{"compound": "Y3Ir2Pd", "space_group": "P4/mmm", "method": "DFT (PBEsol)", "ΔE_f [eV/atom]": -0.80}
{"compound": "Rb3K2AgSb2", "space_group": "R-3m", "method": "mBEEF", "ΔE_f [eV/atom]": -0.50}
{"compound": "trigonal Ba2SrS3", "space_group": "#164", "method": "DFT (PBEsol)", "ΔE_f [eV/atom]": -2.15}
{"compound": "Ti2Sn2PtS10", "space_group": "P-3m1", "method": "LAK", "remark": "doubtful: it includes the strain energy of another functional's geometry", "ΔE_f [eV/atom]": -0.88}
{"compound": "cubic Al4As3Bi", "space_group": "#215", "method": "PET-OMAD-S (machine-learned potential)", "ΔE_f [eV/atom]": -0.25}
{"compound": "tetragonal Y2Sc4In2PN", "space_group": "#139", "method": "DFT (PBEsol)", "ΔE_f [eV/atom]": -0.98}
{"compound": "rhombohedral Sn2AsPS6", "space_group": "#146", "method": "rVV10", "ΔE_f [eV/atom]": -0.35}
{"compound": "tetragonal Ni2PtPd", "space_group": "#123", "method": "RPA@PBEsol", "remark": "doubtful: it includes the strain energy of another functional's geometry", "ΔE_f [eV/atom]": -0.09}
{"compound": "RuCo3Ni2", "space_group": "P3m1", "method": "optB88-vdW", "remark": "doubtful: it includes the strain energy of another functional's geometry", "ΔE_f [eV/atom]": 0.09}
{"compound": "Sn2Ge2PAs3", "space_group": "C2", "method": "DFT (r2SCAN)", "ΔE_f [eV/atom]": 0.16}
{"compound": "monoclinic Ca3IrC4", "space_group": "#12", "method": "DFT (PBEsol)", "ΔE_f [eV/atom]": -0.16}
{"compound": "orthorhombic Li5Ag3", "space_group": "#65", "method": "AM05", "remark": "doubtful: it includes the strain energy of another functional's geometry", "ΔE_f [eV/atom]": -0.13}
{"compound": "orthorhombic W2NbIr", "space_group": "#40", "method": "GAM", "ΔE_f [eV/atom]": -0.07}
{"compound": "monoclinic Ba2Cu2SSe2", "space_group": "#12", "method": "DFT (PBEsol)", "ΔE_f [eV/atom]": -1.24}
{"compound": "CaCu2S2", "space_group": "P-3m1", "method": "PET-OMAD-S (machine-learned potential)", "ΔE_f [eV/atom]": -1.00}
{"compound": "Al7P2N3Sb2", "space_group": "R3m", "method": "DFT (r2SCAN)", "ΔE_f [eV/atom]": -0.51}
{"compound": "FeAlGa", "space_group": "Fdd2", "method": "DFT (PBEsol)", "ΔE_f [eV/atom]": -0.29}
{"compound": "monoclinic HfSnSe4", "space_group": "#12", "method": "r2SCAN+rVV10", "ΔE_f [eV/atom]": -0.94}
{"compound": "rhombohedral Cs3Ag3P2", "space_group": "#166", "method": "r2SCAN+D3(BJ)-ATM+SOC", "ΔE_f [eV/atom]": -0.41}
{"compound": "tetragonal Au4SbPBi2", "space_group": "#82", "method": "r2SCAN+SOC", "remark": "doubtful: it includes the strain energy of another functional's geometry", "ΔE_f [eV/atom]": 0.10}
{"compound": "triclinic MgSb4O8", "space_group": "#2", "method": "r2SCAN+D3(BJ)-ATM", "ΔE_f [eV/atom]": -1.50}
{"compound": "orthorhombic Ca6Pd2SbAu3", "space_group": "#71", "method": "r2SCAN+D3(BJ)", "ΔE_f [eV/atom]": -0.83}
{"compound": "hexagonal Ba3La", "space_group": "#187", "method": "DFT-LDA", "ΔE_f [eV/atom]": 0.10}
{"compound": "tetragonal Ni2CuZn5", "space_group": "#139", "method": "r2SCAN+rVV10", "ΔE_f [eV/atom]": -0.16}
{"compound": "rhombohedral BaAl2SnO6", "space_group": "#148", "method": "vdW-DF2", "ΔE_f [eV/atom]": -2.85}
{"compound": "SrZn2Ge2", "space_group": "C2/m", "method": "rVV10", "remark": "doubtful: it includes the strain energy of another functional's geometry", "ΔE_f [eV/atom]": -0.34}
{"compound": "HfSn3S8", "space_group": "P2", "method": "DFT (r2SCAN)", "ΔE_f [eV/atom]": -0.68}
{"compound": "monoclinic Be2CdZnSe2S2", "space_group": "#5", "method": "DFT-LDA", "remark": "doubtful: it includes the strain energy of another functional's geometry", "ΔE_f [eV/atom]": -0.79}
{"compound": "Sr2BiH2", "space_group": "I4/mmm", "method": "hybrid DFT (HSE06)", "ΔE_f [eV/atom]": -0.75}
{"compound": "tetragonal K2PtBr4", "space_group": "#123", "method": "DFT (r2SCAN)", "ΔE_f [eV/atom]": -1.40, "measured": "formation enthalpy = -915.2 kJ/mol (298.15 K, National Bureau of Standards selected thermochemical value)"}
{"compound": "CdAs2", "space_group": "I4122", "method": "PET-OMat-S (machine-learned potential)", "ΔE_f [eV/atom]": -0.06, "measured": "formation enthalpy = -17.5 kJ/mol (tetragonal, 298 K)"}
{"compound": "rhombohedral BaPd4O8", "space_group": "#166", "method": "hybrid DFT (HSE06)", "remark": "doubtful: it includes the strain energy of another functional's geometry", "ΔE_f [eV/atom]": -0.61}